NbSnS<sub>4</sub> in C2/m, atomically thin sheet, 2 layers by PBE+D3(BJ) -> work function 5.69 eV
BaAgO<sub>2</sub>, film with its surfaces parallel to the (001) planes, about 9 Å thick (on the ordered crystal's own axes), with Rb for the outermost Ba by GGA-PBE -> work function 4.58 eV
VMoCo<sub>2</sub>Si<sub>2</sub> in Pmn2<sub>1</sub>, (100) facet, 3.5 Å film by GGA-PBEsol -> work function 4.73 eV
ZrPtSi2 in Pmn21, (100) surface, 8.1 Å film by WC -> work function 4.03 eV
TiTaCN in R3m, (11-20) facet, 4.6 Å film by r²SCAN -> work function 3.83 eV
LiLaVO4 in P4/nmm, (100) surface, 3.8 Å film by r²SCAN -> work function 2.66 eV
CuSnO2 in P4mm, sheet, 1 layer by PBE+U (remark: doubtful) -> work function 4.77 eV
TaPbS<sub>2</sub> in P6<sub>3</sub>/mmc, (11-20) facet, 5.1 Å film by r2SCAN+SOC -> work function 4.22 eV
barium silicide, film with its surfaces parallel to the (11-20) planes, about 10 Å thick, with Y for the outermost Ba by GGA-PBEsol -> work function 4.34 eV
nickel monoaluminide, film with its surfaces parallel to the (110) planes, about 8 Å thick, with Pt for the outermost Al by PW91 -> work function 5.14 eV
PdNi<sub>3</sub> in Pmmm, (110) facet, 6.2 Å film by WC -> work function 5.00 eV
TiPdSi<sub>2</sub> in P2<sub>1</sub>/m, (010) facet, 5.3 Å film by BLYP -> work function 3.99 eV
Pt<sub>3</sub>Au<sub>2</sub>Cu in C2/m, (100) facet, 12.9 Å film by BLYP -> work function 4.92 eV
AuNiPdSn in P3m1, (11-20) facet, 8.0 Å film by WC -> work function 4.73 eV
Hf, (10-10) film, about 11 Å thick, with W for the outermost Hf by r²SCAN -> work function 4.72 eV
tantalum(V) oxide, film with its surfaces parallel to the (010) planes, about 13 Å thick, with Se for the outermost O by GGA-PBE -> work function 4.22 eV
GST225 in Cm, (010) facet, 9.0 Å film by AM05 (remark: doubtful) -> work function 4.52 eV; vs lab value: Ge2Sb2Te5 (metastable rock salt, Fm-3m): work function = 5.1 eV (film, (111) face, laser photoemission)
SrHfSe6, neutral Se vacancy (13-fold site) in a sheet, 32-atom cell by GGA-PBE (remark: doubtful) -> work function 4.70 eV
Fe<sub>2</sub>CoNi in P4/mmm, (110) facet, 4.1 Å film by GGA-PBEsol -> work function 4.89 eV
platinum, (111) facet, 11.4 Å film by GGA-PBE -> work function 5.64 eV; vs lab value: work function = 5.93 eV ((111) face, relative to total-emission value 5.32 eV, field emission)
BiTaSe<sub>4</sub> in Cm, atomically thin sheet, 2 layers by LDA -> work function 5.64 eV
ZrTi<sub>2</sub>FeNi<sub>2</sub> in P2<sub>1</sub>/m, (010) facet, 6.2 Å film by GGA-PBEsol (remark: doubtful) -> work function 4.02 eV
rutile vanadium(IV) oxide, (001) facet, 7.1 Å film by GGA-PBE -> work function 4.80 eV; vs lab value: VO2 (P21/c): work function = 4.81 eV
GeBiSbSe<sub>4</sub> in R3m, atomically thin sheet, 2 layers by rev-vdW-DF2 (remark: doubtful) -> work function 5.87 eV
PdZn in R-3m, (11-20) facet, 8.5 Å film by LDA -> work function 4.87 eV
Cs<sub>2</sub>Ni<sub>3</sub>Se<sub>4</sub> in Fmmm, (110) facet, 10.8 Å film by GGA-PBE -> work function 3.58 eV
ZrTiSe<sub>4</sub> in P2/m, atomically thin sheet, 2 layers by PBE+D3(BJ) -> work function 5.34 eV
tellurium, film with its surfaces parallel to the (001) planes, about 10 Å thick, with S for the outermost Te by PBE+SOC -> work function 6.26 eV
NiSnSb<sub>2</sub> in R3m, (11-20) facet, 6.3 Å film by r²SCAN -> work function 4.54 eV
TiTaRu<sub>2</sub> in P4/mmm, (110) facet, 8.7 Å film by WC -> work function 4.29 eV
hafnium(III) nitride in P6<sub>3</sub>/mmc, (10-10) facet, 8.1 Å film by GGA-PBE -> work function 3.69 eV; vs lab value: HfN (Fm-3m): work function = 3.7 eV
TaNb2C3 in I4/mmm, (001) surface, 13.4 Å film by PBEsol+SOC -> work function 3.69 eV